First-principles data

| crystal | space group | case | method | remark | result | measured |
|---|---|---|---|---|---|---|
| Ca4As2ClI | R-3m | - | PET-OMat-S+D3(BJ) (machine-learned potential) | - | polycrystalline shear modulus in the Voigt-Reuss-Hill approximation 21.97 GPa; polycrystalline Young's modulus (Hill) 54.64 GPa; elastic constant C11 71.28 GPa; elastic constant C12 23.05 GPa; elastic constant C13 20.77 GPa; elastic constant C33 51.83 GPa | - |
| Mg2ZnCdSeTe3 | Pm | - | MACE-MPA-0 (machine-learned potential) | - | bulk modulus 38 GPa | - |
| CuSb | P2_1/m | at a pressure of 8 GPa | r2SCAN | - | D(E) averaged from about 0.2 eV below to about 0.2 eV above E_F 0.366 states/eV per atom; average Fermi velocity 10.44 10⁵ m/s | - |
| B7NP6 | I-4m2 | under biaxial strain of +1.5% in the (001) plane | GFN1-xTB (tight binding) | - | theoretical band gap 1.98 eV | - |
| GaMnV2 | Ama2 | - | MACE-MPA-0 (machine-learned potential) | - | polycrystalline shear modulus in the Voigt-Reuss-Hill approximation 39.28 GPa; polycrystalline Young's modulus (Hill) 104.8 GPa; Hill-averaged Poisson ratio 0.334; aggregate compressional wave velocity V_P 4.675 km s⁻¹; transverse sound velocity v_t of the polycrystalline aggregate 2.336 km s⁻¹; θ_D from the mean sound velocity 331.3 K | - |
| YTiCl6 | Fm-3m | - | SevenNet-l3i5 (machine-learned potential) | - | lowest zone-center optical phonon frequency (negative if imaginary) -29.69 1/cm | - |
| Sm3LaN4 | Pm-3m | uniaxially strained by -3.6% along [110], zero transverse strain | PBEsol | - | avg. NN distance r_NN 2.480 Å; shortest Sm nearest-neighbour distance 2.480 Å; distance from samarium to the furthest atom in its first coordination sphere 2.525 Å | - |
| Mo2PbSrO8 | I-4 | uniaxial [001] strain of -0.8% | HSE06+BSE | - | optical gap (lowest bright exciton) 3.704 eV; index of refraction n at a wavelength of 589 nm accounting for electron-hole attraction 2.273 | - |
| Bi2LuY | P4/mmm | - | PBEsol | - | bulk modulus 60 GPa | - |
| Sn3Mg5 | P4/mmm | - | r2SCAN | - | theoretical band gap 0.00 eV | - |
| CoUSb2 | P4/nmm | - | PET-OMat-S (machine-learned potential) | not the ground state | cell volume per atom 21.4 A^3/atom | - |
| InAlGa4N6 | Cmmm | - | PET-OMat-S (machine-learned potential) | - | cell volume per atom 10.2 A^3/atom | - |
| In2WOF5 | I4mm | - | LDA | doubtful: the average over energy may be far from the value at the Fermi level itself, and can even change the other way | D(E) averaged from about 0.2 eV below to about 0.2 eV above E_F 0.601 states/eV per atom | - |
| LiAlC4N4 | P-43m | - | HSE06 | - | lowest zone-center optical phonon frequency (negative if imaginary) 60.07 1/cm | - |
| SeS | P1 | +3% equibiaxial strain in (001), other strain components zero | HSE06+D3 | - | theoretical direct band gap 3.150 eV; total energy per atom referenced to zero strain 1.605 meV per atom; direction-averaged in-plane stress σ_ip (positive for tension) 0.316 GPa | - |
| Al2Ga2BP5 | R3m | - | r2SCAN | - | theoretical direct band gap 1.156 eV | - |
| GaAuPdBa | R3m | fixed BaPdCuGa cell | optPBE-vdW | - | theoretical band gap 0.00 eV | - |
| LiBaSrO6At | F-43m | - | PBEsol | doubtful | hole conductivity effective mass (directional harmonic mean) 1.213 m₀ | - |
| Ru3Ag2Ni7 | P3m1 | - | SevenNet-0 (machine-learned potential) | - | elastic constant C44 41.34 GPa; Hill-averaged Poisson ratio 0.375; aggregate compressional wave velocity V_P 5.160 km s⁻¹; transverse sound velocity v_t of the polycrystalline aggregate 2.305 km s⁻¹; θ_D from the mean sound velocity 331.1 K | - |
| GeSi4C | Imm2 | uniaxial [010] strain of +0.8% | PET-OMat-S (machine-learned potential) | - | total energy per atom referenced to zero strain 0.611 meV per atom; σ (uniaxial, tension positive) 1.487 GPa | - |
| Pt3Ag5 | Cmmm | +4.5% shear strain between [100] and [010] | PBEsol | - | D(E) averaged from about 0.2 eV below to about 0.2 eV above E_F 0.470 states/eV per atom; total energy per atom referenced to zero strain 6.261 meV per atom; shear component of the stress tensor 2.882 GPa | - |
| GaFe12Ge3 | Imm2 | non-spin-polarized | PBEsol | - | lattice constant a 5.000 Å; b 7.959 Å; c lattice constant 8.660 Å; calculated density 9.230 g/cm^3; avg. NN distance r_NN 2.447 Å | - |
| BaCs2ClI3 | Immm | - | r2SCAN | - | formation energy from the elements -2.13 eV atom⁻¹ | - |
| B2 AuTi | Pm-3m | at a pressure of 2.5 GPa | CHGNet 0.3.0 (machine-learned potential) | - | cell volume per atom 17.0 A^3/atom | AuTi (Pm-3m) at ambient pressure: volume 17.23 Å³/atom (diffraction) |
| Mo3Ta4 | R3m | - | TM | - | D(E) averaged from about 0.2 eV below to about 0.2 eV above E_F 0.850 states/eV per atom | - |
| PbGeS3 | P-31m | - | r2SCAN+rVV10 | - | cell volume per atom 24.2 A^3/atom | - |
| Bi2Ca2SrBaO | I4mm | fixed BaSrCa2Sb2O cell | HSE06 | - | theoretical direct band gap 1.126 eV; hole conductivity effective mass (directional harmonic mean) 0.220 m₀ | - |
| Al2NiCu4Ag | Pm | - | PET-OMat-S (machine-learned potential) | - | polycrystalline shear modulus in the Voigt-Reuss-Hill approximation 41.62 GPa; polycrystalline Young's modulus (Hill) 113.0 GPa; Hill-averaged Poisson ratio 0.358; aggregate compressional wave velocity V_P 4.975 km s⁻¹; transverse sound velocity v_t of the polycrystalline aggregate 2.342 km s⁻¹; θ_D from the mean sound velocity 333.9 K | - |
| IrAg7 | Fm-3m | at 9 GPa | optB86b-vdW | - | D(E) averaged from about 0.2 eV below to about 0.2 eV above E_F 0.400 states/eV per atom | - |
| Al2BN2Sb | P3m1 | - | r2SCAN+rVV10 | - | cell volume per atom 13.3 A^3/atom | - |
| CdZn2STe2 | C222 | +2% biaxial strain in the (001) plane, other dimensions held | r2SCAN | - | theoretical direct band gap 0.417 eV | - |
| SbSe2 | C2/m | under biaxial strain of +2% in the (001) plane | rVV10 | - | hole conductivity effective mass (directional harmonic mean) 0.189 m₀; total energy per atom referenced to zero strain 5.755 meV per atom; direction-averaged in-plane stress σ_ip (positive for tension) 1.619 GPa | - |